Simulation summary

| formula | symmetry | case | theory | remark | result | experiment |
|---|---|---|---|---|---|---|
| MgSiO<sub>3</sub> post-perovskite | Cmcm | - | PBEsol | - | volume per atom 8.2 Å³ per atom | MgSiO3 (Pbca): volume 10.43 Å³/atom (diffraction) |
| Hf6PtSe2 | P-62m | (10-10) surface, 12.8 Å film | r2SCAN | - | DOS within ~0.2 eV of E<sub>F</sub> 0.708 states/eV per atom | - |
| TaRu5Si4 | - | (101) film, about 9 Å thick (on the ordered crystal's own axes), with Mo for the outermost Ru | HSE06 | - | work function φ 4.51 eV | - |
| CaCuPtGe<sub>2</sub> | I-4m2 | - | r2SCAN | - | volume per atom 18.1 Å³ per atom | - |
| RbSrSb | P4/nmm | (100) facet, thickness t = 8.4 Å | TM | - | EA 2.58 eV | - |
| In<sub>5</sub>Ga<sub>2</sub>As<sub>7</sub> | P1 | point defect Ga<sub>In</sub><sup>0</sup> (site 5 of 5), 28-atom supercell, elemental reference states | vdW-DF-cx | doubtful: it includes the strain energy of another functional's geometry | formation enthalpy -0.24 eV | - |
| HfZr<sub>2</sub>Pd | P4/mmm | - | r2SCAN | - | DOS within ~0.4 eV of E<sub>F</sub> 0.909 states/eV per atom | - |
| Fe<sub>9</sub>O<sub>10</sub> | P-1 | - | PBEsol | not the ground state | DOS within ~0.4 eV of E<sub>F</sub> 0.714 states/eV per atom; degree of spin polarisation around E<sub>F</sub> -53.83 %; largest on-site spin moment 3.620 Bohr magnetons | - |
| Pd<sub>4</sub>Au<sub>5</sub> | I4/mmm | - | EAM (force field) | without LO-TO splitting | ω<sub>max</sub>(Γ) 157 cm⁻¹ | - |
| BaTi<sub>4</sub>S<sub>8</sub> | R-3m | - | HSE06 | - | second-order elastic constant C<sub>33</sub> 63.87 GPa; second-order elastic constant C<sub>44</sub> 15.54 GPa; Poisson's ratio (Hill) 0.245 | - |
| Y2ZnSn | P21/m | (010) surface, 8.4 Å film | r²SCAN+D3(BJ)-ATM | - | work function φ 3.25 eV | - |
| LuSeO<sub>3</sub>F | P2<sub>1</sub>/m | (010) facet, thickness t = 13.8 Å | PBEsol | - | EA 3.07 eV | - |
| Ti<sub>5</sub>Cr<sub>3</sub>N<sub>8</sub> | P4mm | point defect C<sub>N</sub> (site 7 of 8), 12.5% C substitution | HSE06 | - | net spin magnetic moment per cell 7.183 Bohr magnetons; largest on-site spin moment 2.434 Bohr magnetons | - |
| Fr<sub>2</sub>NbSeBr<sub>5</sub> | I4mm | - | PET-MAD-S 1.6+D3(BJ) (machine-learned potential) | - | formation energy from the elements -1.66 eV per atom | - |
| La<sub>5</sub>NiTe<sub>2</sub> | Pbam | - | HISS | - | theoretical bandgap energy 0.00 eV | - |
| MgIrGe | P-62m | point defect In<sub>Ge</sub> (next to 3 Ir and 6 Mg), substitution level 1/9 | TPSS | - | DOS within ~0.4 eV of E<sub>F</sub> 0.330 states/eV per atom | - |
| InAl<sub>3</sub>B<sub>2</sub>P<sub>6</sub> | P1 | - | HSE06 | - | theoretical largest eigenvalue gap in the neighborhood of the Fermi level 1.262 eV; theoretical energy separation between the highest filled and lowest empty states 1.262 eV | - |
| Mn<sub>2</sub>Hg<sub>5</sub> | - | (100) slab, thickness ≈ 10 Å | HSE06 | - | theoretical bandgap energy 0.00 eV | - |
| Ge7S3SeTe3 | P1 | neutral S interstitial, 70-atom cell, from the pure elements | PBEsol | doubtful | formation enthalpy 0.78 eV | - |
| Zr<sub>4</sub>NiCu | I422 | (100) facet, thickness t = 9.8 Å | HSE06 | - | theoretical bandgap energy 0.00 eV | - |
| WMoS2Se2 | P2/m | - | HSE06+D3 | - | volume per atom 19.0 Å³ per atom | - |
| SnGe<sub>2</sub>Si<sub>2</sub> | Imm2 | - | PBEsol | - | DOS within ~0.4 eV of E<sub>F</sub> 0.062 states/eV per atom | - |
| Mn5Si3-type Zr<sub>5</sub>Si<sub>3</sub> | - | point defect Li<sub>Si</sub>, substitution level 1/12 | r2SCAN | - | substitutional energy 3.52 eV | - |
| Hf2PtGa2 | C2/m | (100) surface, 9.0 Å film | r²SCAN+SOC | - | DOS within ~0.2 eV of E<sub>F</sub> 0.688 states/eV per atom | - |
| Hg2ZnSTe2 | I-4m2 | (100) surface, 8.7 Å film | HSEsol | - | ionization energy 5.54 eV | - |
| VMoSb<sub>4</sub> | Cm | point defect W<sub>Mo</sub>, substitution level 1/6 | r2SCAN | - | DOS within ~0.4 eV of E<sub>F</sub> 0.478 states/eV per atom | - |
| WPt<sub>5</sub>Cu<sub>4</sub> | P4/mmm | (110) facet, thickness t = 3.9 Å | HSE06 | - | theoretical bandgap energy 0.00 eV | - |
| GeO2 | Cc | (010) surface, 8.9 Å film | r2SCAN | doubtful: the cells may differ in a second way, such as a distortion that only some of them made, so their differences needn't come from the stated change | EA 4.88 eV | - |
| Ta<sub>4</sub>Nb<sub>4</sub>Ru | I4/mmm | - | PET-OMat-S (machine-learned potential) | - | Θ<sub>D</sub> (elastic) 241.2 K | - |
| Ti<sub>5</sub>In<sub>2</sub>Sb | I4/mmm | (100) facet, thickness t = 6.2 Å | r2SCAN | - | DOS within ~0.2 eV of E<sub>F</sub> 1.157 states/eV per atom | - |
| Sc<sub>5</sub>Bi<sub>4</sub>Te | I4/m | (110) facet, thickness t = 13.2 Å | PBEsol | - | DOS within ~0.2 eV of E<sub>F</sub> 0.307 states/eV per atom | - |
| Cd<sub>2</sub>Zn<sub>3</sub>S<sub>4</sub>Se | I-4m2 | - | PBEsol | - | minimum optical phonon frequency ω<sub>min</sub> at the Γ point (imaginary modes negative) 38.08 cm⁻¹ | - |